WAlO4 (space group Cmmm) by PET-OMAD-S (machine-learned potential) -> cell volume per atom 9.9 Å^3/atom; vs measured: WAlO4 (C2/m): volume = 9.78 Å³/atom (diffraction)
Bi4As2Se3S (space group No. 8) by r2SCAN -> cell volume per atom 28.3 Å^3/atom